W5Si3-type pentavanadium trisilicide by HSE06+D3 => lattice parameter a 9.160 Å, length of lattice vector c 4.591 Å [lab value: a = 9.429, c = 4.756 Å (diffraction)]
T′-neodymium copper oxide by revPBE => lattice parameter a 4.005 Å, length of lattice vector c 12.469 Å [lab value: a = 3.949, c = 12.187 Å (293 K, diffraction)]
TaCl₅ (tantalum(V) chloride) (C2/m, No. 12) by rVV10 => lattice parameter a 18.212 Å, b lattice parameter 17.824 Å, length of lattice vector c 5.783 Å, β angle 90.49 °
CsGeB₃O₇ (Pna2₁, No. 33) by rev-vdW-DF2 => lattice parameter a 9.584 Å, b lattice parameter 9.739 Å, length of lattice vector c 7.037 Å [lab value: a = 9.542, b = 9.823, c = 7.009 Å (293 K, diffraction, on the paper's own axes)]
GdRh₂Si₂ (I4/mmm, No. 139) by B3LYP => lattice parameter a 4.096 Å, length of lattice vector c 10.075 Å [lab value: a = 4.042, c = 9.986 Å (ThCr2Si2-type tetragonal, powder X-ray diffraction)]
LiInS2 (Pna21) by optB88-vdW => lattice parameter a 6.947 Å, b lattice parameter 8.075 Å, length of lattice vector c 6.553 Å [lab value: a = 6.874, b = 8.033, c = 6.462 Å (orthorhombic wurtzite-type (beta-NaFeO2 type), Pna21 setting, X-ray diffraction, on the paper's own axes)]
kesterite CZGeSe by PBE+D3 => lattice parameter a 5.584 Å, length of lattice vector c 11.099 Å [lab value: a = 5.607, c = 11.04 Å (powder XRD)]
cubic Laves phase lanthanum dialuminide (Fd3̄m, No. 227) by revPBE+D3 => lattice parameter a 7.997 Å [lab value: a = 8.16 Å (C15 (Cu2Mg type))]
Rb₂Zn₃(SeO₃)₄ (P2₁/c, No. 14) by rev-vdW-DF2 => lattice parameter a 14.299 Å, b lattice parameter 6.970 Å, length of lattice vector c 14.722 Å, β angle 93.87 °
scheelite-type SrMoO4 (I41/a) by DFT (r2SCAN) => lattice parameter a 5.412 Å, length of lattice vector c 11.982 Å [lab value: a = 5.38, c = 11.97 Å (scheelite type)]
NbAu2 (P6/mmm) by r2SCAN+D4 => lattice parameter a 4.649 Å, length of lattice vector c 2.736 Å [lab value: a = 4.61, c = 2.72 Å (diffraction)]
wurtzite magnesium telluride by AM05 => lattice parameter a 4.593 Å, length of lattice vector c 7.425 Å [lab value: a = 4.529, c = 7.345 Å (wurtzite)]
scheelite-type lead tungsten oxide (I4₁/a, No. 88) by LAK => lattice parameter a 5.540 Å, length of lattice vector c 12.212 Å [lab value: a = 5.44, c = 12.01 Å (tetragonal)]
dhcp lanthanum metal (P6₃/mmc, No. 194) by DFT (PBE) => lattice parameter a 3.767 Å, length of lattice vector c 12.079 Å [lab value: a = 3.77, c = 12.17 Å (hexagonal)]
Cs₂MgSn₃Se₈ (P2₁2₁2₁, No. 19) by LAK => lattice parameter a 8.070 Å, b lattice parameter 13.104 Å, length of lattice vector c 18.923 Å [lab value: a = 7.905, b = 12.766, c = 18.474 Å (293 K, diffraction, on the paper's own axes)]
rhombohedral lanthanum aluminium oxide by BEEF-vdW => lattice parameter a 5.424 Å, length of lattice vector c 13.234 Å [lab value: a = 3.78 Å (perovskite)]
KY(TeO3)2 (Pnma) by r2SCAN+D4 => lattice parameter a 13.512 Å, b lattice parameter 6.011 Å, length of lattice vector c 8.446 Å [lab value: a = 13.563, b = 5.991, c = 8.56 Å (298 K, diffraction, on the paper's own axes)]
A15 Mo₃Ga (Pm3̄n, No. 223) by DFT (PBEsol) => lattice parameter a 4.911 Å [lab value: a = 4.943 Å (β-W type)]
EuZnGeS4 (Fddd) by RPBE => lattice parameter a 12.471 Å, b lattice parameter 20.919 Å, length of lattice vector c 21.122 Å [lab value: a = 12.234, b = 20.398, c = 20.682 Å (296 K, diffraction, on the paper's own axes)]
layered LiVO2 (R-3m) by HSEsol => lattice parameter a 2.885 Å, length of lattice vector c 14.403 Å [lab value: a = 2.83, c = 14.87 Å (298 K)]
LaPO₄ (lanthanum(III) phosphate) (P2₁/c, No. 14) by HSE06+D3 => lattice parameter a 6.454 Å, b lattice parameter 7.032 Å, length of lattice vector c 8.222 Å, β angle 126.49 ° [lab value: a = 6.839, b = 7.075, c = 6.508 Å (monazite, P21/n setting, powder XRD, on the paper's own axes)]
wurtzite BeO (P63mc) by BLYP => lattice parameter a 2.725 Å, length of lattice vector c 4.429 Å [lab value: a = 2.699, c = 4.401 Å (hexagonal)]
Mn₃B₄ (Immm, No. 71) by DFT (r2SCAN) => lattice parameter a 2.943 Å, b lattice parameter 3.004 Å, length of lattice vector c 12.876 Å [lab value: a = 2.96, b = 3.032, c = 12.86 Å (diffraction, on the paper's own axes)]
NaCl-type samarium(II) telluride, 4f electrons in the valence by DFT (PBE) => lattice parameter a 6.498 Å [lab value: a = 6.594 Å (cubic)]
SrFe12O19 (P63/mmc) by revPBE+D3 (remark: D3 may have made this false) => lattice parameter a 5.845 Å, length of lattice vector c 23.003 Å [lab value: a = 5.88, c = 23.22 Å (combustion-synthesised fine powder, ODH fuel, X-ray diffraction)]
α-BaZn2As2 (Pnma) by optB86b-vdW => lattice parameter a 9.964 Å, b lattice parameter 4.247 Å, length of lattice vector c 10.876 Å [lab value: a = 10.01, b = 4.246, c = 10.91 Å (diffraction, on the paper's own axes)]
hexagonal titanium diboride by revTPSS => lattice parameter a 3.020 Å, length of lattice vector c 3.193 Å [lab value: a = 3.026 Å (hexagonal)]
cubic barium metatitanate by revPBE => lattice parameter a 4.045 Å [lab value: a = 4.01 Å (cubic, above 120 C)]
Tm₂CdS₄ (Fd3̄m, No. 227) by BLYP => lattice parameter a 11.353 Å [lab value: a = 11.1 Å (spinel)]
V2C (Pbcn) by AM05 => lattice parameter a 4.508 Å, b lattice parameter 5.665 Å, length of lattice vector c 4.974 Å [lab value: a = 4.57, b = 5.742, c = 5.026 Å (diffraction, on the paper's own axes)]
Tl2CeP2S7 (P21/c) by DFT-LDA => lattice parameter a 8.745 Å, b lattice parameter 6.566 Å, length of lattice vector c 20.229 Å, β angle 107.05 °
Tl₃CuNb₂Se₁₂ (P2₁/c, No. 14) by revTPSS => lattice parameter a 9.721 Å, b lattice parameter 13.445 Å, length of lattice vector c 16.857 Å, β angle 118.79 °